{"formula": "TiO2(B)", "sg": "C2/m", "case": "-0.75% biaxial strain in the (100) plane", "xc": "GFN1-xTB (tight binding)", "remark": "doubtful", "direction-averaged hole mass mh (harmonic mean) [mₑ]": 2.950, "experimental value": "unstrained TiO2 (anatase, I41/amd): hole mass = 0.8 m_e (298 K)"}
{"formula": "VNb2Ti2N5", "sg": "I4mm", "xc": "DFT-PBEsol", "mean atomic volume [Å^3/atom]": 9.7}
{"formula": "MoGeSi", "sg": "I4mm", "xc": "RPBE", "electronic DOS in a window of about ±0.2 eV centered on the Fermi energy [states/eV per atom]": 0.134}
{"formula": "TiWO4", "sg": "Cmmm", "case": "(010) biaxial strain, ε = -2%", "xc": "DFT (r2SCAN)", "remark": "doubtful: it includes the strain energy of another functional's geometry", "energy relative to the unstrained structure [meV per atom]": 5.705}
{"formula": "Zn2CdMg3O6", "sg": "P3m1", "xc": "HSE03", "calculated Eg [eV]": 2.06}
{"formula": "WSeTe", "case": "sheet, +3% uniaxial strain along a shortest lattice vector", "xc": "DFT-PBE", "a-axis length [Å]": 3.462, "lattice parameter b [Å]": 6.229, "mean NN distance [Å]": 2.641, "vertical height h between the lowest and highest atoms [Å]": 3.749, "shortest Te nearest-neighbour distance [Å]": 2.845, "longest center-to-vertex distance in the Te coordination polyhedron [Å]": 2.852}
{"formula": "cubic cerium dioxide", "case": "(111) biaxial strain, ε = +2%", "xc": "MS2", "remark": "doubtful", "direction-averaged hole mass mh (harmonic mean) [mₑ]": 1.416}
{"formula": "Sn2Cu5Ag", "sg": "Pmm2", "case": "(001) biaxial strain, ε = -0.8%", "xc": "PET-OMAD-S (machine-learned potential)", "energy relative to the unstrained structure [meV per atom]": 0.744, "average in-plane stress (σxx + σyy)/2 (tensile > 0) [GPa]": -1.024}
{"formula": "wurtzite InSb", "sg": "P63mc", "xc": "DFT-PBEsol", "remark": "without LO-TO splitting", "maximum zone-center phonon frequency (no LO-TO splitting) [cm^-1]": 175, "experimental value": "InSb (zincblende, F-43m): highest zone-centre phonon = 179.6 cm⁻¹ (300 K, polarized micro-Raman)"}
{"formula": "NbTaNa2O6", "sg": "R-3", "xc": "mBJ", "remark": "doubtful", "electron effective mass [mₑ]": 0.64}
{"formula": "ScB5N6", "sg": "R32", "xc": "hybrid DFT (HSE06)", "calculated Eg [eV]": 3.67}
{"formula": "SnHfSr2O6", "sg": "C2/m", "xc": "optB88-vdW", "mean atomic volume [Å^3/atom]": 13.9}
{"formula": "MoWN3F3", "sg": "Cm", "xc": "DFT-PBEsol", "formation energy [eV per atom]": -1.05}
{"formula": "Ag (silver)", "xc": "PW91", "Fermi velocity averaged over the Fermi surface [10⁵ m/s]": 14.07}
{"formula": "AlSc2", "sg": "P63/mmc", "xc": "DFT (LDA)", "electronic DOS in a window of about ±0.2 eV centered on the Fermi energy [states/eV per atom]": 1.366}
{"formula": "LaLuAl2O6", "sg": "R32", "case": "+1% uniaxial strain along [0001]", "xc": "DFT-PBEsol", "calculated smallest valence-to-conduction band gap at the same k-point [eV]": 4.895}